Simulation summary

Ru2MoNb3 [P4/mmm], uniaxial strain ε = +0.75% along [001]
functional: WC
reflectance at 589 nm: 65.63 %
refractive index at 589 nm: 4.095
extinction coefficient at 589 nm: 4.658
refractive index at 193 nm: 0.867
extinction coefficient at 193 nm: 2.996

Magnéli phase W18O49
functional: r²SCAN
density of states within about 0.4 eV of the Fermi level: 0.189 states/eV per atom

NiPt2Mg [P4/mmm], opposite spins on successive (001) layers
functional: HSE
density of states within about 0.4 eV of the Fermi level: 0.325 states/eV per atom
largest spin moment on one atom: 1.275 μB

Li8Ag [I4/mmm]
functional: r²SCAN
remark: doubtful
mean distance to the nearest neighbour: 2.813 Å
lattice constant a: 8.788 Å
lattice constant c: 4.251 Å
mean distance from the Ag site to its 12 nearest neighbours: 2.876 Å

Al3Se2 [R-3m]
functional: HSE03
density of states within about 0.2 eV of the Fermi level: 0.259 states/eV per atom

AlSc3Zn2O8 [R-3m]
functional: revTPSS
hole mass (harmonic mean over directions): 0.943 m_e

SnGeS3, atomically thin sheet
functional: BLYP
ionization potential: 5.59 eV

MoNiCl6 [R-3]
functional: HSE
elastic Debye temperature: 312.8 K

CuAg3F8 [R-3m]
functional: r²SCAN
volume: 12.6 Å³ per atom

CuAgRb2Te2 [P-6m2]
functional: mBEEF
mean electron effective mass: 0.10 electron masses

Sn2SrSe3 [Immm], uniaxial strain ε = -2.4% along [010]
functional: HSE
longest distance from Se to its first shell of neighbours: 3.120 Å
mean transverse strain: 0.260 %

cubic BaTiO3 [Pm-3m]
functional: r²SCAN
Poisson's ratio (Hill average): 0.230
longitudinal speed of sound in a polycrystal: 7.476 km/s
transverse speed of sound in a polycrystal: 4.425 km/s
elastic Debye temperature: 624.3 K
measured: BaTiO3 (P4mm): Poisson's ratio 0.34 (ceramic, 298 K, about 99% dense, ultrasonic), longitudinal speed of sound 5.47 km/s (thickness mode of piezoelectric plate), transverse speed of sound 3160 m/s (298 K, poled ceramic, constant D)

Al3InP2Sb2 [Cmm2]
functional: SG4
volume: 25.5 Å³ per atom

Y4CaSrO8 [Amm2]
functional: DD-r2SCANH
calculated smallest direct gap: 5.786 eV

In2SbAs [P-6m2]
functional: GGA-PBEsol
volume: 25.1 Å³ per atom

TiZrO4 [Pmmm]
functional: GGA-PBEsol
calculated band gap: 1.91 eV
measured: TiZrO4 (alloy, Pbcn): band gap 3.65 eV (diffuse reflectance at room temperature)